DFT results

According to DFT (PBEsol), Cd3HgSb4As4 (R3m) (+1.5% biaxial strain in the (0001) plane) has a calculated bandgap of 0.00 eV. At the SevenNet-0 (machine-learned potential) level, L12 TiIr3 (Pm-3m) (+1% biaxial strain in the (001) plane) shows a lowest ω_opt(Γ) (< 0 if imaginary) of 71.26 cm^-1. According to CHGNet 0.3.0 (machine-learned potential), aluminum arsenate (I-4, No. 82) ((001) in-plane biaxial strain of +3%) has a strain-induced change in total energy of 3.120 meV per atom and an average in-plane normal stress (+ tensile, − compressive) of 1.006 GPa. According to HISS+SOC, Nb2WTiC4 (Cm, No. 8) has a calculated bandgap of 0.00 eV. Experiment gives unstrained GaAs (cubic, F-43m) a band gap of 1.4 eV (298 K). At the mBJ level, wurtzite gallium arsenide (under +2.25% shear between [0001] and [11-20]) shows a calculated minimum direct band gap of 1.445 eV. At the DFT (PBEsol) level, In4N2PAs (Pm, No. 6) (remark: without LO-TO splitting) shows a highest optical phonon frequency at Γ of 490 cm^-1. According to DFT-LDA, MgNb2S6 (C2/m, No. 12) (remark: doubtful: it includes the strain energy of another functional's geometry) has a heat of formation of -0.91 eV/atom. When N2 (Pa-3) at ambient pressure is measured, the highest zone-centre phonon is 2328 cm⁻¹ (Raman). According to PBEsol+D3(BJ), N (C2/c) (at 2 GPa) (remark: without LO-TO splitting) has a highest optical phonon frequency at Γ of 2441 cm^-1. According to HSE06 hybrid DFT, InGa3Al2Sb6 (C222, No. 21) has a calculated bandgap of 1.08 eV. According to r2SCAN meta-GGA, HfAu2 (P6/mmm, No. 191) (fixed HfCu2 cell) has a D(E) averaged from about 0.2 eV below to about 0.2 eV above E_F of 0.440 states/eV per atom and an average band velocity magnitude at E_F of 6.186 10⁵ m/s. According to HISS, PbSi5C6 (Pmm2) (remark: without LO-TO splitting) has a highest optical phonon frequency at Γ of 938 cm^-1. According to r2SCAN meta-GGA, CaMg3H4As4 (P2, No. 3) (remark: doubtful: it relaxed to a cell whose proportions differ from the given one's by over 8%) has a lowest ω_opt(Γ) (< 0 if imaginary) of 69.22 cm^-1.